DFT results

Within HSE06@PBE, a two-dimensional crystal of 2H-tin disulfide in #164 (4 layers) is found to have a calculated bandgap energy of 2.2 eV. Experiment gives SnS2 (P-3m1) a band gap of 2.27 eV (monolayer).
Within PBE, the (0001) face of hcp nickel (14.3 Å film) is found to have a WF of 5.1 eV. As measured, Ni (fcc, Fm-3m) has a work function of 5.15 eV.
A neutral Al vacancy (next to 8 Al and 4 Mg) in MgAl2 in Cmcm (36-atom cell) was studied in PBE, where its DOS within ~0.4 eV of E<sub>F</sub> equals 0.440 states/eV per atom.
Within AM05, a neutral sodium vacancy defect in CoFeNa<sub>2</sub>F<sub>6</sub> in #12 (30-atom cell) is found to have a total spin magnetic moment of the cell of 22 μ_B and a highest spin moment of any atom of 3.831 μ_B.
Within PET-OMAD-S (machine-learned potential), Zn8Se3STe4 in I-4m2 is found to have a formation energy per atom of -0.5 eV atom⁻¹.
Within PBEsol, a two-dimensional crystal of MoTaNb<sub>2</sub>S<sub>4</sub>Se<sub>4</sub> is found to have a WF of 5.8 eV.
Within PBE, a silver-on-magnesium substitution in magnesium germanium nitride in #166 (1 in 7) is found to have a calculated largest eigenvalue gap in the neighborhood of the Fermi level of 1.300 eV and a calculated energy gap between occupied and unoccupied states of 0.000 eV. Experiment gives MgGeN2 (Pna21) a band gap of 4.28 eV (film, optical transmittance).
Within r²SCAN, a neutral O interstitial in NbMoS4 in P-6m2 (under +3% of biaxial strain in the (0001) plane, 24-atom cell) is found to have a DOS within ~0.4 eV of E<sub>F</sub> of 0.281 states/eV per atom.
Within PBEsol, a manganese-on-titanium substitution (site 3 of 3) in Al<sub>5</sub>Co<sub>4</sub>Ti<sub>3</sub> in #6 (1 in 6) is found to have an energy of substitution of 1.1 eV.
Within HSEsol, a two-dimensional crystal of ordered MoS<sub>0.5</sub>Se<sub>1.5</sub> in #31 (2 layers) (remark: doubtful) is found to have an electron affinity (EA) of 4.4 eV.
Within PBE, MoPt2-type Pt<sub>2</sub>V in #71 is found to have a volume of 15 Å^3/atom. When it is measured, the volume is 14.39 Å³/atom (diffraction).
Within PBEsol, ZnGeHfSnO<sub>6</sub> in #146 is found to have a hole effective mass (harmonic mean over directions) of 2.426 m_e and a max. Γ phonon freq. (computed cell) of 734.1 cm-1.